DFT results

- intermetallic MoPd7 (space group I4/mmm, #139), (100) surface, 5.8 Å thick layer: r2SCAN+SOC (remark: doubtful: it includes the strain energy of another functional's geometry) surface energy 1.95 J/m^2
- corundum-type titanium(III) oxide, (11-20) surface, 10.1 Å thick layer: r2SCAN+D3(BJ) surface energy 1.76 J/m^2
- intermetallic LaCoAl6 (space group P4/mmm, #123), Zn_Al (5-fold site), substituted fraction x = 1/24: HSE06 (remark: doubtful: it includes the strain energy of another functional's geometry) ΔE_sub -0.05 eV
- silver aluminum telluride (space group I-42d, #122), W_Al, substituted fraction x = 1/8: evGW@r2SCAN (remark: doubtful) calculated widest gap in the density of states around E_F 0.656 eV; vs observed: undoped AgAlTe2 (I-42d): band gap = 2.35 eV
- In2GaAlAs4 (space group I-42m), neutral Ga-on-Al antisite, 40-atom cell: r²SCAN mean outward relaxation of the nearest neighbours around the defect 0.003 Å, largest displacement of a host atom 0.005 Å
- ordered InP0.4As0.6 (space group C2, #5), (100) surface, 4.7 Å thick layer: r2SCAN+SOC (remark: doubtful: it includes the strain energy of another functional's geometry) surface energy 0.99 J/m^2
- chalcopyrite zinc germanium arsenide, Fe_Ge, substituted fraction x = 1/8: PET-OMat-S (machine-learned potential) ΔE_sub 1.31 eV
- Nb5Pd4As4 (niobium palladium arsenide), (110) thin film, about 7 Å thick, with gold in place of the outermost palladium: r²SCAN density of electronic states g(E) within roughly 0.2 eV on either side of the Fermi level 0.641 states/eV per atom
- Ru2CoAgAl4 (space group R-3m): HSE06 density of electronic states g(E) within roughly 0.4 eV on either side of the Fermi level 0.296 states/eV per atom
- InGa3N4 (space group I-42m), neutral N vacancy, 32-atom cell, from the pure elements: HSE06 (remark: doubtful: it includes the strain energy of another functional's geometry) formation energy 3.17 eV
- intermetallic Pd4Ag2Hg (space group Immm, #71): SevenNet-l3i5 (machine-learned potential) bulk elastic modulus 127 GPa
- CdZn6S7 (cadmium zinc sulfide) (space group R3m, #160), Se_S (site 4 of 7), substituted fraction x = 1/21: MACE-MPA-0 (machine-learned potential) ΔE_sub 0.23 eV